First-principles data

BiF6NO2 (Cmmm, orthorhombic) by r²SCAN+D3(BJ) (remark: doubtful) => hole effective mass (harmonic mean over directions) 4.066 m_e
O8P2SrV (C2/m, monoclinic) by PBEsol+DMFT => calculated band gap 0.51 eV
AuCdGaY (F-43m, cubic) by WC (remark: doubtful) => density of electronic states g(E) within roughly 0.2 eV on either side of the Fermi level 0.352 states/eV per atom, mean Fermi velocity ⟨vF⟩ 8.196 10⁵ m/s
GaNaO4Zn2 (I-42m, tetragonal), (110)-plane biaxial strain: +2% by PBEsol (remark: without LO-TO splitting) => highest optical phonon frequency at Γ 620 cm-1
SrSc2O4 (P21/m) by PBEsol => Debye temperature ΘD from the average sound velocity 520.7 K
GePRu2Y (I4mm, tetragonal) by HSE12s => density of electronic states g(E) within roughly 0.2 eV on either side of the Fermi level 0.279 states/eV per atom
As5In4Y (I-4m2, tetragonal) by PBEsol => lowest Γ-point phonon frequency excluding acoustic modes (imaginary reported as negative) 22.62 cm-1
MnSb2 (Pnnm, orthorhombic) by optB86b-vdW => total magnetic moment per atom 0.33 μ_B/atom
SrPdCd (P-6m2) by HSE06 => density of electronic states g(E) within roughly 0.2 eV on either side of the Fermi level 0.358 states/eV per atom
FeGaSn (F-43m, cubic) by HSEsol (remark: not the ground state; doubtful) => lowest Γ-point phonon frequency excluding acoustic modes (imaginary reported as negative) 159.7 cm-1
GaO2TeY (P4mm, tetragonal) by PBEsol => ΔEf -2.14 eV per atom
GaAl2BAs4 (R3m) by PET-OMat-S (machine-learned potential) => ΔEf -0.17 eV per atom
CsGaTe2 (P-1, triclinic) by r²SCAN => static dielectric constant κ 8.1
LuYZr (P3m1, trigonal) by SevenNet-l3i5 (machine-learned potential) => lowest Γ-point phonon frequency excluding acoustic modes (imaginary reported as negative) 51.17 cm-1
Co2FeGa (Fm-3m, cubic), under uniaxial strain of +1.5% in the [111] direction by LDA => total magnetic moment per atom 1.24 μ_B/atom; vs experiment: unstrained Co2FeGa (Fm-3m): saturation moment per atom = 1.3 μB (low temperature compared to Tc, SQUID magnetometry)
Mg6Pd2Zn (P-3m1) by PBEsol => density of electronic states g(E) within roughly 0.2 eV on either side of the Fermi level 0.297 states/eV per atom, polycrystalline shear modulus in the Voigt-Reuss-Hill approximation 28.96 GPa, Young's modulus (Voigt–Reuss–Hill average) 75.63 GPa, C11 123.8 GPa, C12 53.40 GPa, C13 26.53 GPa
Al2CO (P-4m2, tetragonal), (001)-plane biaxial strain: +1.5% by r²SCAN => calculated Eg^dir 1.968 eV
MnW3 (Cmmm, orthorhombic) by r²SCAN-L => total magnetic moment per atom 0.43 μ_B/atom
Cd3S2Te4Zn3 (Cm, monoclinic) by HSE06 => V/N 28.7 A^3/atom
face-centered cubic Ag by PET-MAD-S 1.6 (machine-learned potential) => V/N 17.5 A^3/atom; vs experiment: volume = 17.06 Å³/atom (diffraction)
B4Ga3P7 (I-4m2, tetragonal), (100)-plane biaxial strain: -2% by HISS => calculated band gap 1.03 eV
Mg4Se3Te (Cm), +1% uniaxial strain along [010] by LDA => V/N 27.7 A^3/atom
Ag2AuRbS2 (C2/m, monoclinic), (010)-plane biaxial strain: -1.6% by DD-RSH-CAM+SOC => calculated band gap 3.15 eV
GeIn2O (I-42d, tetragonal) by LDA (remark: doubtful: it includes the strain energy of another functional's geometry) => ΔEf -0.57 eV per atom
GaMo2Ta (P4/mmm, tetragonal) by LDA => density of electronic states g(E) within roughly 0.2 eV on either side of the Fermi level 0.746 states/eV per atom, mean Fermi velocity ⟨vF⟩ 3.467 10⁵ m/s
cinnabar-type HgTe, +1.2% [11-20]/[0001] shear strain by HSE06 (remark: without LO-TO splitting) => highest optical phonon frequency at Γ 182 cm-1; vs experiment: HgTe (zinc blende, F-43m): highest zone-centre phonon = 116 cm⁻¹ (film, 1.5 K, resonant Raman scattering)
N4Nb2RuTi (P-3m1, trigonal) by r²SCAN+SOC => ΔEf -0.92 eV per atom
AgOTe (P1, triclinic), (001)-plane biaxial strain: -1% by PBEsol => lowest Γ-point phonon frequency excluding acoustic modes (imaginary reported as negative) 31.17 cm-1
CdHg3STe4Zn (Cm, monoclinic) by BLYP => V/N 35.7 A^3/atom
BrCl5Cs2Ge2 (Cm, monoclinic) by r²SCAN => density ρ 3.484 g/cm3, mean distance to the closest neighbouring atom 2.733 Å, lattice parameter along the a axis 13.89 Å, unit-cell parameter b 4.117 Å, c 11.14 Å, β (conventional cell) 90.46 °
RhSSc (F-43m, cubic) by MS2 => V/N 17.3 A^3/atom
V6PtGa (Pm-3) by PET-OMat-S (machine-learned potential) (remark: without LO-TO splitting) => highest optical phonon frequency at Γ 299 cm-1